First-principles data

Within r2SCAN, monoclinic Ba3SrAu2O in C2/m, no. 12 (+1% uniaxial strain along [010]) is found to have a theoretical Eg of 0.00 eV. Within EAM (force field), tetragonal Ta2Ag9Ni in I4/mmm, no. 139 (I4/mmm order with 56% unlike pairs) is found to have an energy difference ΔE with respect to the P4/mmm ordered configuration of -81.50 meV per atom. hexagonal Hf2GaN in P63/mmc, no. 194 was studied in r2SCAN, where its D(E) averaged from about 0.2 eV below to about 0.2 eV above EF equals 0.279 states/eV per atom. tetragonal CuPbSeF in P4/nmm, no. 129 was studied in PBEsol (remark: doubtful), where its electron band mass equals 0.28 m₀. orthorhombic copper(II) fluoride in Cmce, no. 64 was studied in rVV10 (remark: not the ground state), where its magnetic moment equals 0.33 μ_B/atom. Within r2SCAN+D3(BJ), C12H8O2S in C2/c (at 0.5 GPa) is found to have a hole effective mass mh* harmonically averaged over directions of 2.646 m₀. Experimentally, V3O5 (C2/c) at ambient pressure has a volume of 10.17 Å³/atom (diffraction). Within PBEsol, oxyvanite (trivanadium pentoxide) (at 2.5 GPa) is found to have a V/N of 9.8 A^3/atom. Within LDA, PbCd2Se2Te in P3m1 is found to have a V/N of 24.8 A^3/atom. Au6In5 in C2/m was studied in r2SCAN+SOC, where its D(E) averaged from about 0.4 eV below to about 0.4 eV above EF equals 0.324 states/eV per atom. Within HLE17, tetragonal LaZn3Al in I4mm, no. 107 (+0.8% uniaxial strain along [110]) is found to have a D(E) averaged from about 0.2 eV below to about 0.2 eV above EF of 0.658 states/eV per atom. Within PBEsol, Sr2HgPBi in P21/m is found to have a ΔHf of -0.79 eV/atom. monoclinic In3AsS3 in Cm, no. 8 was studied in G0W0+BSE, where its median photon energy of the optical transitions equals 4.675 eV. Within rMS-RPBEl, Sc6LuGaO in F-43m is found to have a ΔHf of -0.67 eV/atom. monoclinic TiSnS2Se2 in Cm, no. 8 (-1.6% uniaxial strain along [010]) was studied in r2SCAN+D3(BJ), where its D(E) averaged from about 0.2 eV below to about 0.2 eV above EF equals 0.183 states/eV per atom, its strain-induced change in total energy equals 1.603 meV per atom and its applied uniaxial stress (σ > 0 for tension) equals -1.496 GPa. Within LDA, AuInGeSe2S2 in C2 (+1.6% uniaxial strain along [100], other dimensions held) is found to have an electron band mass of 0.11 m₀. Within optPBE-vdW, Pt2Cu7 in Immm is found to have a D(E) averaged from about 0.2 eV below to about 0.2 eV above EF of 0.453 states/eV per atom.